r²SCAN+D3(BJ) predicts that Ca4H2F2Br3Cl (Fmm2) has a density ρ of 3.477 g cm⁻³, an average nearest-neighbor distance ⟨d_NN⟩ of 2.537 angstrom, a lattice constant a of 7.652 angstrom, a b-axis lattice constant of 7.661 angstrom, a c-axis lattice parameter of 15.49 angstrom and an average bond length from Br to its 8 closest atoms of 3.136 angstrom. r²SCAN predicts that Ba4Mg4Si3Ge (Pm) has a density ρ of 3.982 g cm⁻³, an average nearest-neighbor distance ⟨d_NN⟩ of 3.019 angstrom, a lattice constant a of 8.224 angstrom, a b-axis lattice constant of 4.790 angstrom, a c-axis lattice parameter of 8.505 angstrom and a conventional unit cell angle β of 90.23 deg. PBEsol gives orthorhombic ZrSe (#63) a density ρ of 7.333 g cm⁻³, an average nearest-neighbor distance ⟨d_NN⟩ of 2.724 angstrom, a lattice constant a of 3.474 angstrom, a b-axis lattice constant of 6.018 angstrom, a c-axis lattice parameter of 7.372 angstrom and an average bond length from Se to its 6 closest atoms of 2.724 angstrom. r²SCAN gives orthorhombic TaPtSi (#62) a density ρ of 14.83 g cm⁻³, an average nearest-neighbor distance ⟨d_NN⟩ of 2.471 angstrom, a lattice constant a of 6.434 angstrom, a b-axis lattice constant of 3.802 angstrom, a c-axis lattice parameter of 7.398 angstrom and an average bond length from Ta to its 15 closest atoms of 2.970 angstrom. Measurements on it find a = 6.399, b = 3.815, c = 7.367 Å (powder XRD, on the paper's own axes). PBEsol predicts that Ca2Co5Ge4 (C2/m) has a density ρ of 6.390 g cm⁻³, an average nearest-neighbor distance ⟨d_NN⟩ of 2.387 angstrom, a lattice constant a of 11.85 angstrom, a b-axis lattice constant of 3.907 angstrom, a c-axis lattice parameter of 8.458 angstrom and a conventional unit cell angle β of 118.0 deg. r²SCAN predicts that tetragonal Pt6SnPb (#123) has a density ρ of 18.50 g cm⁻³, an average nearest-neighbor distance ⟨d_NN⟩ of 2.842 angstrom, an average bond length from Sn to its 12 closest atoms of 2.853 angstrom and an average bond length from Pb to its 12 closest atoms of 2.895 angstrom. r²SCAN predicts that Ba2Au6SiGe (P4mm) has a density ρ of 11.15 g cm⁻³, an average nearest-neighbor distance ⟨d_NN⟩ of 2.671 angstrom, an average bond length from Ge to its 5 closest atoms of 2.607 angstrom and an average bond length from Si to its 5 closest atoms of 2.487 angstrom. rev-vdW-DF2 gives monoclinic ZrSn3Te7S (#6) a density ρ of 6.157 g cm⁻³, an average nearest-neighbor distance ⟨d_NN⟩ of 2.880 angstrom, a lattice constant a of 9.142 angstrom, a b-axis lattice constant of 4.060 angstrom, a c-axis lattice parameter of 10.14 angstrom and a conventional unit cell angle β of 100.3 deg. HSE06 predicts that Ba2Sr2HfSnS8 (Pm) has a density ρ of 4.094 g cm⁻³, an average nearest-neighbor distance ⟨d_NN⟩ of 2.567 angstrom, a lattice constant a of 7.100 angstrom, a b-axis lattice constant of 7.001 angstrom, a c-axis lattice parameter of 8.600 angstrom and a conventional unit cell angle β of 107.8 deg. r²SCAN gives orthorhombic Ca3SiS (#74) a density ρ of 2.103 g cm⁻³, an average nearest-neighbor distance ⟨d_NN⟩ of 2.778 angstrom, a lattice constant a of 7.280 angstrom, a b-axis lattice constant of 10.76 angstrom, a c-axis lattice parameter of 7.273 angstrom and an average bond length from S to its 6 closest atoms of 2.752 angstrom. r²SCAN gives CuAg3Al3 (R3) a density ρ of 7.156 g cm⁻³, an average nearest-neighbor distance ⟨d_NN⟩ of 2.649 angstrom, a lattice constant a of 7.436 angstrom, a c-axis lattice parameter of 6.805 angstrom, an average bond length from Ag to its 12 closest atoms of 2.826 angstrom and an average bond length from Cu to its 12 closest atoms of 2.786 angstrom. HSE06 predicts that Cd2Si2Sb3As (C2) has a density ρ of 5.248 g cm⁻³, an average nearest-neighbor distance ⟨d_NN⟩ of 2.531 angstrom, a lattice constant a of 13.19 angstrom, a b-axis lattice constant of 6.263 angstrom, a c-axis lattice parameter of 6.204 angstrom and a conventional unit cell angle β of 117.0 deg. r²SCAN gives orthorhombic Ti3Ni4Ge2SnSi (#44) a density ρ of 7.109 g cm⁻³, an average nearest-neighbor distance ⟨d_NN⟩ of 2.395 angstrom, a lattice constant a of 3.809 angstrom, a b-axis lattice constant of 6.549 angstrom, a c-axis lattice parameter of 12.56 angstrom and an average bond length from Si to its 6 closest atoms of 2.286 angstrom. PBEsol predicts that orthorhombic Fe2Co7Al3 (#71) has a density ρ of 7.569 g cm⁻³, an average nearest-neighbor distance ⟨d_NN⟩ of 2.428 angstrom, a lattice constant a of 3.965 angstrom, a b-axis lattice constant of 5.627 angstrom, a c-axis lattice parameter of 11.90 angstrom and an average bond length from Fe to its 8 closest atoms of 2.430 angstrom. r²SCAN gives orthorhombic YSi (#63) a density ρ of 4.453 g cm⁻³, an average nearest-neighbor distance ⟨d_NN⟩ of 2.710 angstrom, a lattice constant a of 4.309 angstrom, a b-axis lattice constant of 12.80 angstrom, a c-axis lattice parameter of 6.325 angstrom and an average bond length from Y to its 6 closest atoms of 2.994 angstrom. As measured, YSi (Bf, Cmcm) has a density of 4.5 g/cm³. PBEsol predicts that orthorhombic Li2AgAsSe2S2 (#42) has a density ρ of 3.986 g cm⁻³, an average nearest-neighbor distance ⟨d_NN⟩ of 2.323 angstrom, a lattice constant a of 7.950 angstrom, a b-axis lattice constant of 8.177 angstrom, an average bond length from S to its 4 closest atoms of 2.369 angstrom and an average bond length from Se to its 4 closest atoms of 2.491 angstrom.